Simulation summary

Formula; Symmetry; Case; Functional; Remark; Result; experiment
Sc5SeS5; P-1; (010) surface, 5.5 Å film; DFT-PBEsol; -; workfunction 3.59 eV; -
Fe5Ni3Ir3Ga; C2, #5; -; PET-OMat-S (machine-learned potential); -; volume per atom 11.9 A^3/atom; -
Pt3In2; P63/mmc; Mg substituting for In (site 1 of 3), 1 in 16; PET-MAD-S 1.6 (machine-learned potential); -; substitution energy E_sub -0.46 eV; -
YCuAs2; C2/m, #12; Sb_As center (4-fold site), sublattice concentration 1/16; hybrid DFT (HSE06); doubtful: the cell isn't fully relaxed; substitution energy E_sub 0.62 eV; -
In5AlP4As2; P-4m2, #115; Ga_In center (next to 4 As), sublattice concentration 1/20; DD-RSH-CAM; -; "theoretical largest eigenvalue gap in the neighborhood of the Fermi level 1.256 eV; theoretical E_LUMO − E_HOMO 1.256 eV"; -
TaNbRu; Fmm2, #42; -; r2SCAN+D3(BJ)-ATM+SOC; doubtful: the average over energy may be far from the value at the Fermi level itself, and can even change the other way; density of states within about 0.4 eV of the Fermi energy 0.812 states/eV per atom; -
L12 ZnPt3; -; -; OFR2; -; volume per atom 14.6 A^3/atom; volume = 14.75 Å³/atom (diffraction)
wolframite InTaO4; P2/c, #13; Y_Ta center, sublattice concentration 1/4; DFT (r2SCAN); doubtful: two programs disagree under PBEsol; substitution energy E_sub 4.47 eV; -
Ba2AuIn4Ge3; C222, #21; Bi_Ge center (4-fold site), sublattice concentration 1/9; HSE03; -; density of states within about 0.4 eV of the Fermi energy 0.348 states/eV per atom; -
Pb3SSe2; P-3m1; (11-20) surface, 8.5 Å film; HSE06@PBE; -; ionisation energy 5.02 eV; -
Y2RuCo; -; (110)-oriented film, approximately 7 Å thick, with Cu on the outermost Co sites; DFT-PBEsol; -; density of states within about 0.2 eV of the Fermi energy 0.785 states/eV per atom; -
CdHgZn2Te2Se2; Pm; -; GAM; -; "GH 15.36 GPa; VRH Young's modulus 40.07 GPa; highest Γ-point phonon frequency of the simulation cell 162.6 cm-1; alloy formation enthalpy from the Pm parent compounds CdHgZn2Te4 and CdHgZn2Se4 11.04 meV/atom; Poisson's ratio (Voigt–Reuss–Hill average) 0.304; polycrystalline longitudinal elastic wave velocity vl 3.120 km s⁻¹"; -
TiMoMn4; F-43m, #216; Cd_Mn center, sublattice concentration 1/16; DFT (LDA); -; density of states within about 0.4 eV of the Fermi energy 1.374 states/eV per atom; -
NbW2Pt2Si6; Cm, #8; -; DFT (r2SCAN); -; Debye temperature (elastic) 358.1 K; -
LiZrSe2; P-3m1, #164; (10-10) slab, d_slab = 9.6 Å; DFT (r2SCAN); -; workfunction 4.49 eV; -
Cr8Ru5; R-3m; -; DFT-PBEsol; -; "elastic stiffness c33 491.6 GPa; elastic stiffness c44 92.98 GPa; Poisson's ratio (Voigt–Reuss–Hill average) 0.330; polycrystalline longitudinal elastic wave velocity vl 6.803 km s⁻¹; speed of sound (shear waves, polycrystal) 3.429 km s⁻¹; Debye temperature (elastic) 496.6 K"; -
Zr2Pd2Au; Cmcm, #63; -; BEEF-vdW; doubtful: it includes the strain energy of another functional's geometry; ΔEf -0.62 eV/atom; -
Au3Cu; -; (0001)-oriented film, t_film ≈ 12 Å, surface ∥ parent {0001}_hex, Pd replacing the outermost Au; hybrid DFT (HSE06); -; theoretical electronic band gap 0.00 eV; -
Rb2TiBr4I2; C2/m, #12; (010) slab, d_slab = 7.5 Å; hybrid DFT (HSE06); -; surface energy σ 0.05 J/m^2; -
SrGa4O7; C2/c; Ti substituting for Ga (site 1 of 2), 1 in 8; DFT (LDA); doubtful: the moment doesn't fit the electron count, so bands are partly filled on this k-mesh; "total spin magnetic moment of the cell 0.735 Bohr magnetons; largest atomic spin magnetic moment 0.554 Bohr magnetons"; -
Mg2Pt5Au; Pbam, #55; V_Au⁰ center, relative to the pure elements, supercell of 32 atoms; PET-OMAD-S (machine-learned potential); -; defect formation enthalpy ΔHf 1.37 eV; -
K2LiAlH6; Fm-3m, #225; Na_K center, sublattice concentration 1/8; r2SCAN0; -; "theoretical largest eigenvalue gap in the neighborhood of the Fermi level 4.670 eV; theoretical E_LUMO − E_HOMO 4.670 eV"; -
monoclinic In2Ge2O7; -; Ca_In center, sublattice concentration 1/6; DFT (r2SCAN); -; "theoretical largest eigenvalue gap in the neighborhood of the Fermi level 2.464 eV; theoretical E_LUMO − E_HOMO 0.519 eV"; undoped In2Ge2O7 (C2/m): band gap = 4.43 eV
Mg4Co; C2/c, #15; (001) slab, d_slab = 3.9 Å; DFT-PBEsol; -; "density of states within about 0.2 eV of the Fermi energy 0.803 states/eV per atom; degree of spin polarisation around EF -20.14 %; largest atomic spin magnetic moment 1.061 Bohr magnetons"; -
PtTe2; C2/m; Ga substituting for Pt, 1 in 12; r2SCAN+D3(BJ); -; substitution energy E_sub 0.26 eV; -
FrAg2CuSe2; C2/m, #12; Ag_Cu⁰ center, relative to the pure elements, supercell of 24 atoms; hybrid DFT (HSE06); doubtful: it includes the strain energy of another functional's geometry; defect formation enthalpy ΔHf 0.25 eV; -
Y3FeAl3Sn2; P-62m, #189; (10-10) slab, d_slab = 12.4 Å; hybrid DFT (HSE06); -; density of states within about 0.2 eV of the Fermi energy 0.254 states/eV per atom; -
AuCu2Sn3; P-3m1; Al substituting for Sn (site 2 of 3), 1 in 18; r2SCAN+SOC; -; density of states within about 0.4 eV of the Fermi energy 0.316 states/eV per atom; -
VMo4GeSi2; I4/mcm, #140; -; hybrid DFT (HSE06); -; theoretical electronic band gap 0.00 eV; -
Hf3Te2; I4/mmm; Sn substituting for Hf (10-fold site), 1 in 15; rVV10; -; substitution energy E_sub 1.03 eV; -
CuZn2P2O8; P-1; Mg substituting for Zn, 1 in 4; DFT-PBEsol; -; "unit-cell parameter a 4.853 angstrom; b lattice parameter 5.235 angstrom; lattice parameter c 6.478 angstrom; average bond length at the dopant site (5 nearest neighbors) 2.039 angstrom; relative change in mean atomic volume 0.028 %"; -
Fe3PtN; Pm-3m; C substituting for N, 12.5% C; OFR2; -; "density of states within about 0.4 eV of the Fermi energy 0.816 states/eV per atom; degree of spin polarisation around EF -60.89 %; total spin magnetic moment of the cell 65.27 Bohr magnetons; largest atomic spin magnetic moment 2.602 Bohr magnetons"; -